Q: What does PET-OMat-S+D3(BJ) (machine-learned potential) give for Ge4PbSi3 (space group #38) (+6.75% shear strain between [001] and [010])?
A: The energy difference ΔE with respect to the unstrained lattice is 15.51 meV per atom and the shear stress τ is 3.072 GPa.

Q: What does LDA give for In2STe (space group #69) (-2% biaxial strain in the (100) plane)?
A: The calculated VBM–CBM gap is 0.0 eV.

Task: estimate the GGA-PBE result for MoP (space group #194).
Answer: E_f -0.1 eV per atom

Task: estimate the PBE+D3(BJ) result for a 2D form of GaInTe2.
Answer: E_f -0.2 eV per atom

Task: estimate the rev-vdW-DF2 result for Hf2Si4C3Ge3 (space group P3m1).
Answer: cell volume per atom 16 Å³/atom

Q: What does PET-OMat-S (machine-learned potential) give for GeSiW (space group #107)?
A: The E_f is -0.1 eV per atom.

Q: What does GGA-PBEsol give for O2SrTi (space group #160)?
A: The near-Fermi-level density of states (DOS, window half-width ≈ 0.2 eV) is 0.636 states/eV per atom, the Fermi velocity averaged over the Fermi surface is 2.319 10⁵ m/s, the spin polarization near the Fermi level is -12.11 % and the largest single-site spin moment (m_max) is 0.313 μ_B.

Experiment gives Ge2In2O7 (C2/m) at ambient pressure a volume of 12.54 Å³/atom (diffraction).
Q: What does PET-MAD-S 1.6+D3(BJ) (machine-learned potential) give for thortveitite-type Ge2In2O7 (space group #12) (at 6 GPa)?
A: The cell volume per atom is 12 Å³/atom.

Q: What does WC give for CoHfSi (space group #216)?
A: The near-Fermi-level density of states (DOS, window half-width ≈ 0.2 eV) is 1.464 states/eV per atom, the Fermi velocity averaged over the Fermi surface is 1.724 10⁵ m/s, the spin polarization near the Fermi level is -23.55 % and the largest single-site spin moment (m_max) is 0.398 μ_B.

Q: What does LDA give for AlCr6Ga (space group #200)?
A: The near-Fermi-level density of states (DOS, window half-width ≈ 0.2 eV) is 0.668 states/eV per atom.

Task: estimate the Stillinger-Weber (force field) result for CdHgSTe (space group #156) (-1.2% uniaxial strain along [0001]).
Answer: cell volume per atom 29 Å³/atom

Task: estimate the r²SCAN result for Al6NbW (space group #123) (at 16 GPa) (remark: without LO-TO splitting).
Answer: highest Γ-point phonon frequency 436 1/cm

Q: What does PET-OMat-S (machine-learned potential) give for C2SiTaV2 (space group #156)?
A: The bulk modulus K is 219 GPa.

Task: estimate the optB88-vdW result for theta-Al2O3 (space group #12).
Answer: CBM effective mass 0.39 mₑ

Task: estimate the PBE0@PBE result for SnGeSiN4 (space group Pm).
Answer: calculated VBM–CBM gap 3.6 eV

Q: What does r2SCAN+rVV10 give for PtNiGeSi (space group Pm) (remark: doubtful: it includes the strain energy of another functional's geometry)?
A: The E_f is -0.5 eV per atom.

Q: What does PBE+D3(BJ) give for AuLiSe (space group #194) (on the lattice of LiAuTe) (remark: doubtful: it relaxed to a cell whose proportions differ from the given one's by over 8%; without LO-TO splitting)?
A: The highest Γ-point phonon frequency is 264 1/cm.

Task: estimate the r²SCAN result for BN2Sc (space group #33) (at 5 GPa).
Answer: density ρ 3.890 g cm⁻³, mean nearest-neighbour distance 1.683 Å and minimum distance from Sc to any other atom 2.022 Å

Q: What does SevenNet-l3i5 (machine-learned potential) give for GeHfPd4 (space group #187) (remark: without LO-TO splitting)?
A: The highest Γ-point phonon frequency is 197 1/cm.

Task: estimate the GGA-PBE result for LiPd (space group #187) (+3% biaxial strain in the (10-10) plane).
Answer: near-Fermi-level density of states (DOS, window half-width ≈ 0.2 eV) 0.345 states/eV per atom, Fermi velocity averaged over the Fermi surface 7.151 10⁵ m/s, energy difference ΔE with respect to the unstrained lattice 9.469 meV per atom and direction-averaged in-plane stress σ_ip (positive for tension) 3.553 GPa

Q: What does PBE+D3(BJ) give for ideal β-cristobalite O2Si (+3.6% uniaxial strain along [001]) (remark: doubtful)?
A: The m_h* (harmonic average over directions) is 1.401 mₑ.

Task: estimate the MS2 result for Ge3N8Si3 (space group #5) (-4.5% uniaxial strain along [001]).
Answer: calculated VBM–CBM gap 3.1 eV

Q: What does GGA-PBE give for MnFePd3Ni3 (space group Amm2)?
A: The cell volume per atom is 13 Å³/atom.

Q: What does vdW-DF give for Cu2MgO4Zn (space group #6) (on the lattice of MgCd2ZnO4)?
A: The near-Fermi-level density of states (DOS, window half-width ≈ 0.2 eV) is 0.793 states/eV per atom and the largest single-site spin moment (m_max) is 0.000 μ_B.

Q: What does vdW-DF-C09 give for AlGaHfMoO8 (space group #8) (remark: doubtful)?
A: The m_h* (harmonic average over directions) is 5.990 mₑ.

Q: What does GGA-PBE give for In2AuBi (space group F-43m) (remark: without LO-TO splitting)?
A: The highest Γ-point phonon frequency is 90 1/cm.

Task: estimate the r²SCAN result for C2SiZr (space group #156) (remark: doubtful: it includes the strain energy of another functional's geometry).
Answer: E_f -0.2 eV per atom

Task: estimate the GGA-PBEsol result for TiWO5 (space group I4mm).
Answer: calculated VBM–CBM gap 0.5 eV

Task: estimate the GGA-PBEsol result for Ag2AlGaS4 (space group #40) (remark: doubtful: it includes the strain energy of another functional's geometry).
Answer: relative energy vs. I-4 ordering 87.39 meV per atom

Q: What does HSE06@PBE give for MgN4Si2Zn (space group #4) (-4.5% uniaxial strain along [001])?
A: The calculated smallest valence-to-conduction band gap at the same k-point is 5.240 eV.

Task: estimate the GGA-PBEsol result for O6SnSr2Ti (space group #87) (+1% biaxial strain in the (001) plane).
Answer: energy difference ΔE with respect to the unstrained lattice 2.035 meV per atom and direction-averaged in-plane stress σ_ip (positive for tension) 2.837 GPa

Task: estimate the rev-vdW-DF2 result for Ge2BiSbTe5 (space group R3m) (-1% biaxial strain in the (0001) plane).
Answer: energy difference ΔE with respect to the unstrained lattice 1.679 meV per atom and direction-averaged in-plane stress σ_ip (positive for tension) -0.778 GPa